Q: What does vdW-DF-cx give for VCuAu<sub>2</sub> in I-4m2 (remark: not the ground state)?
A: The density of states within about 0.2 eV of the Fermi level is 1.198 states/eV per atom, the mean Fermi velocity is 1.766 10⁵ m/s, the spin polarisation near the Fermi level is 64.61 % and the largest spin moment on one atom is 2.061 μB.

Q: What does PBEsol give for CsGaSe<sub>2</sub> in C2?
A: The calculated band gap is 2.44 eV.

Task: estimate the EAM (force field) result for TaAlCu<sub>4</sub> in F-43m.
Answer: shear modulus (Hill average) 49.66 GPa, Young's modulus (Hill average) 129.7 GPa, elastic constant C11 158.8 GPa, elastic constant C12 87.98 GPa, elastic constant C44 62.28 GPa and Poisson's ratio (Hill average) 0.306

Task: estimate the HSE06 result for FrGaS<sub>2</sub> in C2/c.
Answer: calculated band gap 4.00 eV

Experimentally, PbTiO3 (P4mm) has a volume of 12.62 Å³/atom (298 K, diffraction).
Task: estimate the PBEsol result for tetragonal PbTiO<sub>3</sub> in P4mm.
Answer: volume 12.7 Å³ per atom

Task: estimate the PBEsol result for TiSiO<sub>4</sub> in I-4m2 (remark: doubtful).
Answer: hole mass (harmonic mean over directions) 1.624 m_e

Q: What does r2SCAN+rVV10 give for SrPtGa<sub>2</sub>Si in I4mm?
A: The calculated band gap is 0.00 eV.

Q: What does r2SCAN give for InGa<sub>3</sub>Sb<sub>4</sub> in Cm?
A: The volume is 30.4 Å³ per atom.

Task: estimate the MACE-MPA-0 (machine-learned potential) result for Pd<sub>2</sub>GeSi in Fm-3m.
Answer: shear modulus (Hill average) 4.36 GPa, Young's modulus (Hill average) 12.94 GPa, elastic constant C11 141.6 GPa, elastic constant C12 119.7 GPa, elastic constant C44 2.09 GPa and Poisson's ratio (Hill average) 0.483

Q: What does SG4 give for CaPt<sub>2</sub>GaGe in I4mm?
A: The volume is 18.1 Å³ per atom.

Q: What does SevenNet-0 (machine-learned potential) give for Nb<sub>3</sub>Rh<sub>2</sub>Pt in P4/mmm?
A: The elastic constant C44 is 70.89 GPa, the Poisson's ratio (Hill average) is 0.408, the longitudinal speed of sound in a polycrystal is 4.997 km/s, the transverse speed of sound in a polycrystal is 1.971 km/s and the elastic Debye temperature is 262.4 K.

Task: estimate the r2SCAN result for Ca<sub>4</sub>SnAs in P4/mmm.
Answer: density of states within about 0.2 eV of the Fermi level 0.415 states/eV per atom, Drude plasma energy (mean over directions) 2.436 eV, Drude plasma energy (in the basal plane) 2.250 eV, Drude plasma energy (along c) 2.769 eV, resistivity times mean free path, ρλ (mean over directions) 34.26 10⁻¹⁶ Ω m² and resistivity times mean free path, ρλ (in the basal plane) 39.10 10⁻¹⁶ Ω m²

Q: What does PBEsol give for Ba<sub>3</sub>Rh<sub>6</sub>ZnCd<sub>2</sub> in C2/m (remark: doubtful: it relaxed to a cell whose proportions differ from the given one's by over 8%)?
A: The bulk modulus is 75 GPa.

Task: estimate the HSE06 result for Mn<sub>2</sub>C in I4/mcm (remark: doubtful: it relaxed to a cell whose proportions differ from the given one's by over 8%).
Answer: density of states within about 0.2 eV of the Fermi level 0.447 states/eV per atom, spin polarisation near the Fermi level -13.72 % and largest spin moment on one atom 3.588 μB

Q: What does HSE06 give for V2Al in Cmcm (remark: without LO-TO splitting)?
A: The highest zone-center phonon is 389 cm⁻¹.

Task: estimate the HSE06 result for CaAu<sub>2</sub>Si in R-3m.
Answer: volume 21.3 Å³ per atom

Task: estimate the PET-MAD-S 1.6 (machine-learned potential) result for Y<sub>2</sub>LuGaN in P4/mmm.
Answer: bulk modulus 83 GPa

Task: estimate the HISS result for Sb<sub>3</sub>GaN<sub>4</sub> in P3m1.
Answer: density of states within about 0.2 eV of the Fermi level 0.259 states/eV per atom

Task: estimate the HISS+SOC result for TiMnRhSn in F-43m.
Answer: calculated band gap 0.94 eV

Q: What does TPSS give for hcp Ru in P6<sub>3</sub>/mmc (-1.5% uniaxial strain along [0001])?
A: The density of states within about 0.2 eV of the Fermi level is 0.788 states/eV per atom and the mean Fermi velocity is 6.573 10⁵ m/s.

Task: estimate the HSE12 result for LaGa3Al4 in P4/mmm.
Answer: volume 20.0 Å³ per atom

Task: estimate the GFN1-xTB (tight binding) result for Ga3AlN4 in I-42m (-4.5% uniaxial strain along [001]) (remark: without LO-TO splitting).
Answer: highest zone-center phonon 521 cm⁻¹

Q: What does rVV10 give for InSbS<sub>3</sub> in Cmc2<sub>1</sub> (-2.4% uniaxial strain along [010])?
A: The energy relative to the unstrained cell is 1.944 meV/atom and the uniaxial stress, positive in tension is -1.094 GPa.

Q: What does HSE06 give for CdSnO<sub>2</sub> in I-42d?
A: The formation energy is -0.83 eV per atom.

Q: What does PBEsol+D3(BJ) give for Na2PbGeSe4 in Cm?
A: The calculated smallest direct gap is 1.465 eV.

Q: What does PBEsol give for BiTeS in C2/m (+3.6% uniaxial strain along [010])?
A: The energy relative to the unstrained cell is 4.942 meV/atom and the uniaxial stress, positive in tension is 1.500 GPa.

Q: What does r2SCAN+D4 give for Fr<sub>2</sub>Na<sub>2</sub>TeSe in Imma?
A: The mean electronic relative permittivity is 4.086 and the long-wavelength refractive index (mean over directions) is 2.021.

Q: What does LDA give for BaSrC<sub>4</sub> in P-1?
A: The electron effective mass is 0.50 electron masses.

Task: estimate the PET-OMat-S (machine-learned potential) result for TiGaSi in Cmcm (at 12 GPa).
Answer: lowest optical phonon at the zone centre (negative if imaginary) 119.5 cm⁻¹

Q: What does LDA give for Hf<sub>2</sub>ZrSSe<sub>5</sub> in Cm (remark: doubtful: it includes the strain energy of another functional's geometry)?
A: The formation energy is -1.39 eV per atom.

In the lab, unstrained V3Ir (A15, Pm-3n) shows a = 4.79 Å.
Q: What does r2SCAN give for A15 V<sub>3</sub>Ir (+1.2% biaxial strain in the (111) plane)?
A: The lattice constant a is 4.777 Å, the density is 10.51 g/cm³, the mean distance to the nearest neighbour is 2.455 Å, the shortest distance from V to its first shell of neighbours is 2.389 Å, the longest distance from V to its first shell of neighbours is 2.948 Å and the strain normal to the (111) plane is -1.063 %.

Task: estimate the MACE-MPA-0 (machine-learned potential) result for Hg4BeSe4Te in Imm2 (remark: without LO-TO splitting).
Answer: highest zone-center phonon 442 cm⁻¹